Simulation summary

| Crystal | Symmetry | Theory | Remark | Result | measured |
|---|---|---|---|---|---|
| R32 Ga7Te10(01-12) on F-43m CdS(110) | - | r2SCAN+rVV10 | - | work of separation 0.499 J/m²; shortest distance across 2.34 Å; interface dipole 0.247 eV | - |
| GaAs0.875Sb0.125/AlAs0.9375Sb0.0625 on GaAs0.875Sb0.125(110) | - | HSE06 + SOC | - | electron barrier from the first layer into the second 0.251 eV; hole barrier from the first layer into the second 0.611 eV; calculated first layer's gap 0.992 eV; calculated second layer's gap 1.85 eV | - |
| CuAu(101) on Al2O3(100) (β-gallia structure) | - | r2SCAN+rVV10 | - | spacing 2.58 Å | - |
| Ni(111) on HfO2(100) (polar orthorhombic hafnia structure) | - | r2SCAN+rVV10 | this method failed a lab check: a work of adhesion's change between two substrates | work of separation 1.42 J/m²; work of adhesion (at most twice the metal's surface energy) 1.42 J/m²; contact angle 115 degrees | - |
| Hf₃SnO₈ | No. 2 | r²SCAN | - | shear modulus 84 GPa; Young's modulus 221 GPa | - |
| film of ScAl₃(111) [Pm3̄m] on Ca₂SiO₄(010) [Pnma], lattice match 2 | - | r2SCAN+rVV10 with HSE06 band edges | this method failed a lab check: a barrier's change between two metals on one substrate | electron barrier 1.91 eV; hole barrier 4.02 eV | - |
| YCu2Si2 | I4/mmm | r²SCAN | - | bulk modulus 125 GPa | - |
| film of La₄Ti₃O₁₂(011̄2) [R3̄] on TiO₂(101) [P4₂/mnm] | - | r2SCAN+rVV10 with HSE06 band edges | - | valence offset (film less substrate) -0.525 eV; conduction offset (film less substrate) 0.596 eV | - |
| film of B₆O(101̄1) [R3̄m] on Ga₂O₃(101̄1) [R3̄c], lattice match 2 | - | r2SCAN+rVV10 with HSE06 band edges | - | valence offset (film less substrate) 0.726 eV; conduction offset (film less substrate) -1.10 eV | - |
| MnW on an Al₂O₃ substrate | - | r²SCAN | a learned potential made the glass; this method failed a lab check: effective work function on HfO₂ | effective work function 4.09 eV | - |
| Ag(001)/M′-fergusonite-type YTaO₄(010) interface | - | r2SCAN+rVV10 | this method failed a lab check: a work of adhesion's change between two substrates | work of separation 0.550 J/m²; work of adhesion (at most twice the metal's surface energy) 0.553 J/m²; contact angle 125 degrees | - |
| Pm-3m ScPt3(100) on P63mc BeO(10-10) | - | r2SCAN+rVV10 | this method failed a lab check: work of separation | work of separation 1.44 J/m² | - |
| film of LaMg₃(100) [Fm3̄m] on KNbO₃(100) [Amm2] | - | r2SCAN+rVV10 with HSE06 band edges | this method failed a lab check: a barrier's change between two metals on one substrate | electron barrier -0.0602 eV; hole barrier 3.35 eV | - |
| Pt(111)/HfO₂(110) (polar orthorhombic hafnia type) interface | - | r2SCAN+rVV10 with HSE06 band edges | - | electron barrier 3.49 eV | Pt on HfO2: Schottky barrier for electrons 3.3 eV (film, from band gap minus valence band offset, XPS) |
| 2D heterostructure PtTeSe/PtSe₂ | - | r2SCAN+rVV10 with HSE06 band edges | - | electron barrier from the lower sheet into the upper -0.333 eV | - |
| GaN(110) [F4̄3m]/BaO₂(001) [I4/mmm] junction | - | r2SCAN+rVV10 | - | work of separation 0.719 J/m²; shortest distance across 1.93 Å; interface dipole 1.97 eV | - |
| In0.0625Al0.9375N/Al0.8125Ga0.1875N on AlN(0001) | - | HSE06 + SOC | - | electron barrier from the first layer into the second 0.0923 eV; calculated first layer's gap 4.97 eV; calculated second layer's gap 5.18 eV | - |
| GaAs₁₋ₓPₓ (x = 0.6875)–AlₓGa₁₋ₓP (x = 0.75) heterointerface (substrate: AlAs₀.₁₂₅P₀.₈₇₅(001)) | - | HSE06 + SOC | - | electron barrier from the first layer into the second -0.518 eV; hole barrier from the first layer into the second 0.648 eV; calculated first layer's gap 2.05 eV; calculated second layer's gap 2.18 eV | - |
| film of LaPd₃(110) [Pm3̄m] on Ba₄Ta₂O₉(101̄0) [P6₃/m], lattice match 2 | - | r2SCAN+rVV10 with HSE06 band edges | this method failed a lab check: a barrier's change between two metals on one substrate | electron barrier 2.05 eV; hole barrier 3.55 eV | - |
| Mg(101̄1) [P6₃/mmc]/MgSiAs₂(100) [I4̄2d] junction, lattice match 3 | - | r2SCAN+rVV10 | this method failed a lab check: work of separation | work of separation 1.23 J/m² | - |
| ZrPtGe(100) [Pnma]/Ru(101̄0) [P6₃/mmc] junction, lattice match 2 | - | r2SCAN+rVV10 | - | work of separation 4.68 J/m²; shortest distance across 2.40 Å; contact potential -1.20 eV | - |
| Cu(111) [Fm3̄m]/LuRh₂(111) [Fd3̄m] junction | - | r2SCAN+rVV10 | - | work of separation 3.76 J/m²; shortest distance across 2.59 Å; contact potential -0.507 eV | - |
| 2D heterostructure WS₂/HgI₂ | - | r2SCAN+rVV10 with HSE06 band edges | this method failed a lab check: barrier for holes | hole barrier from the lower sheet into the upper -0.594 eV | - |
| film of Au(100) [Fm3̄m] on LaN(100) [Fm3̄m] | - | r2SCAN+rVV10 with HSE06 band edges | this method failed a lab check: a barrier's change between two metals on one substrate | electron barrier -0.154 eV; hole barrier 0.796 eV | - |
| F-43m CuCl(110) on Im-3 CoSb3(110) | - | r2SCAN+rVV10 with HSE06 band edges | - | valence offset (film less substrate) -0.936 eV; conduction offset (film less substrate) 0.634 eV | - |
| MoCoB | No. 62 | r²SCAN | - | volume 10.1 Å³/atom | volume 10.39 Å³/atom (diffraction) |
| ScAl₃(100) [Pm3̄m]/RuO₂(110) [P4₂/mnm] junction | - | r2SCAN+rVV10 | - | work of separation 3.85 J/m²; shortest distance across 1.85 Å; contact potential -1.83 eV | - |
| film of PbZrO₃(100) [Pbam] on SrTiO₃(100) [Pm3̄m] | - | r2SCAN+rVV10 with HSE06 band edges | - | valence offset (film less substrate) 1.14 eV; conduction offset (film less substrate) 1.34 eV | - |
| ML MoSSe (S side down)/IrO₂(110) | - | r2SCAN+rVV10 | - | unrelaxed work of separation 0.449 J/m²; spacing 2.29 Å; work function of the contact 6.06 eV; change of vacuum level on adding the sheet -1.20 eV | - |
| P4/mbm Ta3B2(100) on P42/mnm TiO2(110) | - | r2SCAN+rVV10 | this method failed a lab check: work of separation | work of separation 2.74 J/m² | - |
| film of Cu₂SiSe₃(010) [Cc] on ZnSe(110) [F4̄3m] | - | r2SCAN+rVV10 with HSE06 band edges | - | valence offset (film less substrate) 1.07 eV; conduction offset (film less substrate) 0.141 eV | - |
| Nb(110) [Im3̄m]/BeO(112̄0) [P6₃mc] junction | - | r2SCAN+rVV10 | - | shortest distance across 2.22 Å; interface dipole 1.24 eV | - |